lithium niobite (LiNbO₂) (space group P6₃/mmc); GW (G₀W₀@PBEsol); computed band gap 2.47 eV
lithium iodide (LiI) (space group Pm-3m); LDA; volume 26.6 Å³/atom; vs lab value: LiI (Fm-3m): volume 27.00 Å³/atom (diffraction)
AlB2-type vanadium diboride; PBE; volume 7.9 Å³/atom; vs lab value: volume 7.82 Å³/atom (diffraction)
Al₃Ag (space group I4/mmm); r2SCAN; volume 16.5 Å³/atom
Mo3Ni (space group Pm-3m); r2SCAN; bulk modulus 255 GPa
YGaN₂ (space group P-4m2); PBEsol; static permittivity 13.6
CsCl-type AlIr; optB86b-vdW; volume 13.6 Å³/atom
AuCu3-type In₃Y; PBEsol; density of states within about 0.2 eV of the Fermi level 0.443 states/eV per atom; mean Fermi velocity 7.244 10⁵ m/s; Drude plasma energy (mean over directions) 6.419 eV; resistivity times mean free path, ρλ (mean over directions) 10.95 10⁻¹⁶ Ω m²
zinc silicon nitride (ZnSiN₂) (space group P3m1), biaxial ε∥ = -1%, (0001) plane; PBEsol; lattice constant a 3.010 Å; lattice constant c 5.230 Å; density 4.915 g/cm³; mean distance to the nearest neighbour 1.773 Å; shortest distance from Zn to its first shell of neighbours 1.931 Å; longest distance from Zn to its first shell of neighbours 2.075 Å
NbIr3 (space group Pm-3m); PBEsol; phonon-limited resistivity at 300 K 7.7 μΩ cm
indium phosphide (InP), biaxial ε∥ = +1.5%, (001) plane; GFN1-xTB (tight binding); energy relative to the unstrained cell 2.810 meV/atom; mean in-plane stress, positive in tension 1.124 GPa
TiSi2C3 (space group I-4m2), +2% biaxial strain in the (001) plane; PBEsol; hole mass (harmonic mean over directions) 0.745 m_e; shear modulus (Hill average) 87.77 GPa; Young's modulus (Hill average) 227.0 GPa; elastic constant C11 370.2 GPa; elastic constant C12 48.70 GPa
Sn₂CuAg (space group P-3m1); PBEsol; density 8.376 g/cm³; mean distance to the nearest neighbour 2.666 Å; lattice constant a 4.203 Å; lattice constant c 5.299 Å; mean distance from the Ag site to its 8 nearest neighbours 2.804 Å
Na2PtH4 (space group I4/mmm), +2% biaxial strain in the (001) plane; PBEsol; computed smallest direct gap 2.179 eV
zinc-blende cadmium sulfide; HSE06@PBE; computed band gap 2.02 eV; vs lab value: band gap 2.4 eV (sphalerite)
Al₂Ni (space group P-3m1); RPBE; density of states within about 0.2 eV of the Fermi level 0.404 states/eV per atom; mean Fermi velocity 6.067 10⁵ m/s